Calculated properties

DFT-PBEsol gives trigonal BInP2 [P3m1, trigonal] a lowest optical phonon at the zone centre (negative if imaginary) of 69.26 cm⁻¹.

DFT-PBE predicts that rhombohedral CdS6Sb2Ti [R3, rhombohedral] has a theoretical smallest direct gap of 0.933 eV.

Experimentally, AgCl (Fm-3m) has a volume of 21.33 Å³/atom (diffraction). PET-OMat-S (machine-learned potential) predicts that TlI-type AgCl [Cmcm] has a volume of 21 Å³ per atom.

rigid-ion Morse (force field) gives monoclinic Li2ZrO3 [C2/c] (-1% biaxial strain in the (001) plane) a volume of 10 Å³ per atom.

DFT-r2SCAN gives WSe3 [P4/ncc] a volume of 30 Å³ per atom.

DFT-PBEsol predicts that rhombohedral Co2CuNi [R3m, rhombohedral] ((10-10) in-plane biaxial strain of +1.6%) has a lattice constant a of 2.448 Å, a lattice constant c of 24.64 Å, a density of 9.230 g/cm³, a mean distance to the nearest neighbour of 2.433 Å, a shortest distance from Ni to its first shell of neighbours of 2.448 Å and a longest distance from Ni to its first shell of neighbours of 2.543 Å.

DFT-HSE06 gives tetragonal AlInN8Y6 [P-42m, tetragonal] a theoretical smallest direct gap of 1.754 eV.

In experiments on BP (F-43m), the band gap is 2.2 eV (powder, optical spectroscopy). GW (G0W0@PBE) gives wurtzite BP a theoretical band gap of 1.6 eV.

DFT (LDA) gives cubic AlMo4S8 [F-43m, cubic] (remark: doubtful: the smearing may have much effect on the result) a net moment of 0.0 μB per atom.

WC gives orthorhombic Fe2MnNi5Pd4 [Pmm2, orthorhombic] a net moment of 1.2 μB per atom.

rVV10 predicts that rhombohedral Bi8S9 [R-3m, rhombohedral] has a volume of 28 Å³ per atom.

HSE06@PBE predicts that a 2D slab of GaTe2Tl (uniaxially strained in-plane by -1.5%, normal to a shortest lattice vector) (remark: doubtful) has an ionization potential of 4.9 eV.

LDA+SOC gives trigonal Al2CuGeS5 [P3m1, trigonal] (remark: doubtful) a density of states within about 0.2 eV of the Fermi level of 0.352 states/eV per atom.

DFT-PBE predicts that cubic BaHf2O6Sr [Fm-3m, cubic] ((111) in-plane biaxial strain of -0.5%) has a volume of 15 Å³ per atom.

As measured, F2Mn (P42/mnm) has a volume of 13.11 Å³/atom (diffraction). MACE-MPA-0 (machine-learned potential) predicts that rutile F2Mn [P4_2/mnm, tetragonal] (remark: not the ground state) has a volume of 14 Å³ per atom.

DFT-r2SCAN predicts that tetragonal AgLi5O2S [P4/mmm, tetragonal] (+1.5% axial strain in the [100] direction) (remark: doubtful) has a mean electron mass of 0.80 electron masses.

DFT-PBEsol predicts that tetragonal Ge2PbTa [P-4m2, tetragonal] has a density of states within about 0.2 eV of the Fermi level of 0.616 states/eV per atom and a mean Fermi velocity of 4.737 10⁵ m/s.

DFT-PBEsol predicts that rhombohedral Mo2Nb2W [R-3m, rhombohedral] has a volume of 16 Å³ per atom.

DFT-PBEsol gives HfMo2WN2 [P4mm] a density of states within about 0.2 eV of the Fermi level of 0.379 states/eV per atom, a Drude plasma energy (mean over directions) of 4.349 eV, a Drude plasma energy (in the basal plane) of 4.993 eV, a Drude plasma energy (along c) of 2.622 eV, a resistivity times mean free path, ρλ (mean over directions) of 13.40 10⁻¹⁶ Ω m² and a resistivity times mean free path, ρλ (in the basal plane) of 10.60 10⁻¹⁶ Ω m².

PBE+D3(BJ) predicts that orthorhombic MoSSe3W [Pmn2_1, orthorhombic] has a theoretical smallest direct gap of 0.974 eV.

Experiment gives unstrained SrTiO3 (perovskite, Pm-3m) a smallest direct gap of 3.75 eV (ellipsometry). GW (G0W0@PBE) gives cubic SrTiO3 [Pm-3m] (+1.5% biaxial strain in the (001) plane, other dimensions held) a theoretical smallest direct gap of 3.568 eV.

DFT-PBE predicts that tetragonal O8SiTa2Zr [P-4m2, tetragonal] has a density of 7.797 g/cm³, a mean distance to the nearest neighbour of 2.005 Å, a lattice constant a of 3.526 Å, a lattice constant c of 10.44 Å and a mean distance from the Si site to its 4 nearest neighbours of 2.002 Å.

DFT-PBEsol predicts that delafossite-type CuN2Ta (under biaxial strain of +2.4% in the (0001) plane, other dimensions fixed) has an energy relative to the unstrained cell of 18.17 meV/atom and a mean in-plane stress, positive in tension of 10.23 GPa.

DFT-PBE predicts that a 2D slab of BrGe2IP2Sn2 (biaxial strain ε∥ = +0.75%) (remark: doubtful) has an ionization potential of 5.3 eV.